r²SCAN predicts that PtZnGa (space group F-43m) has a width of the hyperbolic range of photon energy of 0.00 eV, a chroma C* of 14, a lightness L* of 92, a redness a* of -1, a yellowness b* of 14 and a least plasma energy over polarisations of 8.25 eV. r²SCAN gives Ti2CuSb3 (space group P-4m2) a volume of 19.7 Å³/atom. In experiments on Ti2CuSb3 (P-4m2), the volume is 22.18 Å³/atom (diffraction).